GGA-PBE run on Al5GaN6 (Cm), Sn incorporated on the Al sublattice (site 2 of 5), 1 of 10 replaced finished: lattice constant a = 16.57 Å, b = 3.175 Å, c-axis lattice parameter = 5.167 Å, mean dopant–neighbour distance over the 4 closest atoms = 2.160 Å, per-atom volume change ΔV/V_0 = 4.673 %
LDA run on InAlGaScO6 (R3), Si incorporated on the Al sublattice, 1 of 4 replaced finished: substitution energy E_sub = 2.6 eV
SevenNet-0 (machine-learned potential) run on YCoGa5 (P4/mmm), neutral Ga vacancy (12-fold site), 28-atom cell, from the pure elements finished: defect formation enthalpy ΔH_f = 0.7 eV
GGA-PBEsol run on Ti3ScN4 (Pm-3m) (remark: doubtful: it includes the strain energy of another functional's geometry) finished: excess enthalpy over a mechanical mixture of Fm-3m ScN and Fm-3m TiN = 27.94 meV per atom
GGA-PBEsol run on gamma-TiAl (P4/mmm), (110) surface, 14.0 Å film finished: D(E) averaged from about 0.2 eV below to about 0.2 eV above E_F = 0.995 states/eV per atom
LDA run on C40 VSi2 (P6222) finished: D(E) averaged from about 0.4 eV below to about 0.4 eV above E_F = 0.464 states/eV per atom
GGA-PBE run on hcp Zn(10-10) surface, 6.9 Å thick layer finished: D(E) averaged from about 0.4 eV below to about 0.4 eV above E_F = 0.290 states/eV per atom
r²SCAN run on MoWTa2P4 (Amm2) finished: D(E) averaged from about 0.4 eV below to about 0.4 eV above E_F = 0.326 states/eV per atom
GW (G0W0@PBE) run on Rb2TeCl6 (Fm-3m) finished: calculated energy band gap = 3.7 eV; vs experiment: optical gap 2.38 eV (300 K, diffuse reflectance)
GGA-PBEsol run on GaAlN2 (Pm), neutral Ga vacancy (site 4 of 4), 32-atom cell (remark: doubtful: the moment doesn't fit the electron count, so bands are partly filled on this k-mesh) finished: total magnetic moment per cell = 2.5 μB, maximum local spin moment = 0.419 μB
GGA-PBEsol run on Pt (Fm-3m) finished: compression modulus = 290 GPa; vs experiment: bulk modulus 276.4 GPa (300 K, isothermal, reduced from shock-wave data)
r²SCAN run on Zr2Ti2CN3 (R3m), neutral Zr-on-Ti antisite (next to 3 C and 3 N), 32-atom cell, from the pure elements finished: defect formation enthalpy ΔH_f = 0.1 eV
PBE+D3(BJ) run on β-GaSe, Cl incorporated on the Se sublattice, +2.4% (0001) epitaxial strain, dopant fraction 1/16 (remark: doubtful) finished: substitution energy E_sub = 0.5 eV
GGA-PBE run on SnGeSi4 (Imm2) finished: E_f = 0.1 eV/atom
HSE06@PBE run on Sb2Se3 (Pnma), sheet, 2 layers finished: calculated energy band gap = 1.2 eV; vs experiment: bulk Sb2Se3 (orthorhombic, Pnma): band gap 1.2 eV (0 K, approximate)
GGA-PBEsol run on NaLaS2 (I41/amd) finished: lattice constant a = 5.731 Å, c-axis lattice parameter = 12.06 Å, mass per unit volume = 3.789 g cm⁻³, mean nearest-neighbour distance = 2.854 Å, shortest interatomic distance = 2.849 Å
GGA-PBE run on GeSe2 (P-3m1) finished: D(E) averaged from about 0.2 eV below to about 0.2 eV above E_F = 0.287 states/eV per atom, mean carrier speed at the Fermi energy = 3.222 10⁵ m/s
GGA-PBEsol run on AlGa2In3As6 (P3m1), Sn incorporated on the As sublattice (site 6 of 6), 1 of 18 replaced (remark: doubtful) finished: substitution energy E_sub = 1.6 eV
PBE+D3(BJ) run on NbHfS4 (P2/m), two-dimensional crystal, 1-layer finished: mean nearest-neighbour distance = 2.491 Å, thickness t measured between outermost atomic centres = 3.028 Å, lattice constant a = 3.454 Å, b = 6.020 Å
SevenNet-0+D3(BJ) (machine-learned potential) run on beta-ZrNCl finished: E_f = -1.9 eV/atom
GGA-PBE run on L10 NiCu (P4/mmm), (110) surface, 8.7 Å film finished: work function φ = 4.9 eV
GGA-PBEsol run on HfSSe (C2/m), two-dimensional crystal, 1-layer finished: E_vac − E_CBM = 5.2 eV
HSE06@PBE run on Li4NH(001) surface (I4_1/a), 12.3 Å thick layer finished: calculated energy band gap = 1.9 eV
GGA-PBEsol run on L12 FeNi3(111) surface, 6.0 Å thick layer finished: work function φ = 5.2 eV
rSCAN run on ordered W0.5Mo0.5Te2 (Pmma) (remark: doubtful) finished: reciprocal of the direction-averaged inverse hole effective mass = 0.599 m_0
PBE0@PBE run on rock-salt CaSe(110) surface (Fm-3m), 12.5 Å thick layer finished: calculated E_g (direct) = 3.667 eV; vs experiment: bulk CaSe (NaCl structure, Fm-3m): smallest direct gap 4.9 eV (2 K, at X)
HSE06@PBE run on LiZnSb (P63mc), (11-20) surface, 4.3 Å film finished: calculated energy band gap = 1.4 eV
r²SCAN+rVV10 run on MoTaS4 (P-6m2), Br incorporated on the S sublattice (next to 3 Mo), 1 of 16 replaced (remark: doubtful: it includes the strain energy of another functional's geometry) finished: substitution energy E_sub = 0.9 eV
GGA-PBEsol run on AuPd, (11-20)-oriented slab, ~7 Å thick ({110} of the parent cubic lattice), outermost Pd replaced by Ni finished: net magnetization = 0.2 μB per atom
HSE run on ScGeBiTe4 (R3m), Ti incorporated on the Sc sublattice, 1 of 4 replaced (remark: doubtful) finished: calculated largest eigenvalue gap in the neighborhood of the Fermi level = 0.435 eV
GGA-PBE run on cubic perovskite ZnRbF3 finished: highest Gamma-point phonon wavenumber of the calculated cell = 457.9 cm^-1
GGA-PBE run on Ti2MgO4 (Cmcm) finished: E_f = -2.8 eV/atom